r²SCAN+rVV10 gives Hf6RhSn2 in P-62m, No. 189 a calculated band gap of 0.00 eV.
PET-OMat-S (machine-learned potential) gives Sr2CoCuP2 in P-6m2, No. 187 an elastic constant C44 of 37.74 GPa, a Poisson's ratio (Hill average) of 0.234, a longitudinal speed of sound in a polycrystal of 5.029 km/s, a transverse speed of sound in a polycrystal of 2.964 km/s and an elastic Debye temperature of 357.3 K.
r2SCAN predicts that Ba6HfSn3O14 in Amm2, No. 38 has a mean electron mass of 0.46 m_e.
r²SCAN+D3(BJ) gives W2TiS5Te in Cm, No. 8 (under biaxial strain of -1% in the (001) plane) a volume of 19.6 Å³/atom.
r2SCAN gives CrTi5HfN7 in R3m, No. 160 an energy of formation of -1.76 eV/atom.
r²SCAN+D3(BJ) predicts that InGa7Te3Se5 in P3m1, No. 156 (under biaxial strain of -3% in the (0001) plane) has an energy relative to the unstrained cell of 17.92 meV/atom and a mean in-plane stress, positive in tension of -3.616 GPa.
PET-MAD-S 1.6+D3(BJ) (machine-learned potential) predicts that HgMg3S3Te in P3m1, No. 156 has an energy of formation of -1.15 eV/atom.
In experiments on SrCu2GeS4 (P32), the volume is 20.81 Å³/atom (diffraction). PBEsol gives SrCu2GeS4 in P3221 a volume of 20.2 Å³/atom.